trigonal ordered Cd0.375Zn0.625S0.625Se0.375 in P3m1 by PBEsol => enthalpy of formation -0.68 eV atom⁻¹
tetragonal C3 Ge2 Si5 in I-4m2, (001)-plane biaxial strain: -0.8% by r2SCAN-L => cell volume per atom 13.9 Å^3/atom
CaSc2ZrO6 in R3, at 7.5 GPa by r2SCAN (remark: without LO-TO splitting) => top zone-centre optical mode 697 1/cm
rhombohedral B1 Ga3 P4 in R3m by BEEF-vdW => enthalpy of formation -0.24 eV atom⁻¹
InMnGaF6 in P312, +1.5% biaxial strain in the (0001) plane by PBEsol+U => magnetic moment 0.56 μB per atom
orthorhombic Co5 Ti1 in Cmmm by r2SCAN (remark: doubtful) => density 8.305 g/cm3, mean nearest-neighbour distance 2.443 Å, cell length a 3.488 Å, lattice parameter b 10.99 Å, c-axis length 3.573 Å, mean distance between the cobalt site and the 12 closest atoms 2.521 Å
MgCdZn2TeS3 in Cm by LDA => enthalpy of formation -0.82 eV atom⁻¹
YSbO2S in P3m1 by MACE-MPA-0+D3(BJ) (machine-learned potential) => Hill-averaged shear modulus G_H 54.98 GPa, Hill-averaged Young's modulus 140.9 GPa, elastic stiffness constant C11 154.9 GPa, elastic stiffness constant C12 68.48 GPa, elastic stiffness constant C13 79.97 GPa, elastic stiffness constant C33 217.9 GPa
orthorhombic Pt1 Rh2 Zn1 in Cmmm by MACE-MPA-0 (machine-learned potential) => min. optical phonon freq. at Γ (imag. as negative) 69.18 1/cm
tetragonal Li2O (dilithium oxide) in P42/mnm, (110)-plane biaxial strain: -3.6% by r2SCAN => cell volume per atom 8.8 Å^3/atom [measured: unstrained Li2O (Fm-3m): volume = 8.19 Å³/atom (diffraction)]
tetragonal Cu8 Mn1 in I4/mmm by MACE-MPA-0 (machine-learned potential) (remark: not the ground state; without LO-TO splitting) => top zone-centre optical mode 212 1/cm
tetragonal Au2 Cu3 in I4/mmm, under 3 GPa by r2SCAN => min. optical phonon freq. at Γ (imag. as negative) 82.44 1/cm